Calculations on the (11-20) facet of trigonal Li2Nb2Se3S (P3m1) (3.4 Å film) with DFT-PBEsol (remark: doubtful) yield a WF of 4.7 eV.
Calculations on the (10-10) facet of hexagonal ZrPdSn (P63/mmc) (12.1 Å film) with DFT-HSE06 yield a WF of 4.8 eV.
Calculations on the (0 1 0) facet of monoclinic Ti2V2C3 (C2/m) (4.5 Å film) with DFT-PBEsol yield a WF of 3.6 eV.
Calculations on the (110) surface of TiWN (I41md) (7.4 Å film) with DFT-r2SCAN yield a WF of 3.6 eV.
With r²SCAN+rVV10, we obtain for the (1 1 0) facet of cubic NiCuAl2 (Fm-3m) (6.2 Å film) a WF of 4.8 eV.
Calculations on the (1 0 0) facet of tetragonal SrNbIr (P4/nmm) (6.8 Å film) with DFT-PBEsol yield a WF of 3.3 eV.
Calculations on the (1 0 0) facet of tetragonal Co4Ni5 (I4/mmm) (14.7 Å film) with SOGGA yield a WF of 4.6 eV.
Calculations on the (10-10) facet of hexagonal Au5Ag (P-62m) (17.2 Å film) with DFT-PBEsol yield a WF of 5.1 eV.
Calculations on a sheet of trigonal TaFeTe2 (P3m1) (3 layers) with HSE06+D3(BJ) (remark: doubtful: the cells may be in different spin or electronic states, so their differences needn't come from the stated change) yield a WF of 4.0 eV.
With mTASK, we obtain for the (10-10) surface of HfRh3Ge2 (P63/mmc) (11.0 Å film) a WF of 4.1 eV.
Calculations on the (10-10) facet of trigonal NbW2 (P-3m1) (15.6 Å film) with DFT-r2SCAN yield a WF of 4.2 eV.
With DFT-PBEsol, we obtain for the (11-20) surface of V2IrC (P63/mmc) (4.2 Å film) a WF of 4.5 eV.
Calculations on the (100) surface of VCuAl (P4/nmm) (7.6 Å film) with DFT-HSE06 (remark: doubtful) yield a WF of 3.7 eV.
Calculations on a (100) film of WRh2Cu (about 8 Å thick ({110} on the underlying tetragonal axes)) with DFT-r2SCAN yield a WF of 4.9 eV.
Calculations on the (1 1 0) facet of tetragonal Ta5W4Ru (P4/mmm) (6.8 Å film) with DFT-PBEsol yield a WF of 4.9 eV.
Calculations on a (110) film of Pt8Pd (about 12 Å thick ({100} on the underlying cubic axes), with Ru for the outermost Pt) with DFT-HSE06 yield a WF of 5.4 eV.
With GAM, we obtain for the (11-20) surface of ScAgGa (P63/mmc) (4.4 Å film) a WF of 3.9 eV.
Calculations on the (110) surface of In3Se2S2 (C2/m) (3.7 Å film) with r²SCAN+rVV10 yield a WF of 5.3 eV.
Calculations on a (001) film of VFe2Pt2 (about 8 Å thick ({110} on the underlying tetragonal axes), with Ni for the outermost Pt) with DFT-PBEsol (remark: doubtful) yield a WF of 4.5 eV.
Calculations on a sheet of trigonal Nb3S4 (P-3m1) (2 layers) with HSE03 yield a WF of 5.8 eV.
Calculations on a (10-10) film of ScRuIn (about 11 Å thick (on the ordered crystal's own axes), with Si for the outermost In) with DFT-r2SCAN yield a WF of 4.2 eV.
Calculations on Sb(Se) (site 1 of 5) in a sheet of Hf3TiS3Se5 (1 in 15) with DFT-r2SCAN (remark: doubtful) yield a WF of 5.7 eV.
Calculations on the (0 0 1) facet of cubic PtGeTe (P213) (6.3 Å film) with EV93 yield a WF of 3.9 eV.
Calculations on the (0 1 0) facet of orthorhombic GaS (Pnnm) (9.3 Å film) with DFT-HSE06 (remark: doubtful) yield a WF of 4.8 eV. In the lab, GaS (P63/mmc) shows a work function of 5.8 eV (ultraviolet photoemission in ultrahigh vacuum).